* CaAl4O7 [C2/c]: HSE06 computed band gap 5.82 eV
* tetragonal Sr₂CdGe₂OS₆ [P4̄2₁m], on the r2SCAN structure: evGW0 computed band gap 4.58 eV [observed: band gap 2.95 eV (tetragonal)]
* InBr [Cmcm]: PBE+D3 computed band gap 0.92 eV [observed: band gap 2.13 eV (single crystal, 2 K, wavelength-modulated absorption)]
* forsterite (Mg2SiO4) [Pnma]: HSEsol computed band gap 6.71 eV [observed: band gap 8.8 eV (forsterite)]
* monoclinic zinc hexathiohypodiphosphate (Zn₂P₂S₆) [C2/m], on the r2SCAN+rVV10 structure: G0W0@r2SCAN computed band gap 3.50 eV [observed: band gap 3.4 eV]
* orthorhombic lead hafnium oxide (PbHfO₃) [Pbam]: r2SCAN, corrected for spin-orbit coupling computed band gap 2.93 eV [observed: band gap 3.4 eV (perovskite, optical measurement)]
* cubic zirconium oxide [Fm3̄m]: revTPSS computed band gap 3.42 eV [observed: band gap 5.8 eV (cubic fluorite, indirect)]
* rhombohedral trithorium tetranitride (Th₃N₄) [R3̄m]: r2SCAN+rVV10, corrected for spin-orbit coupling computed band gap 1.63 eV [observed: band gap 1.7 eV]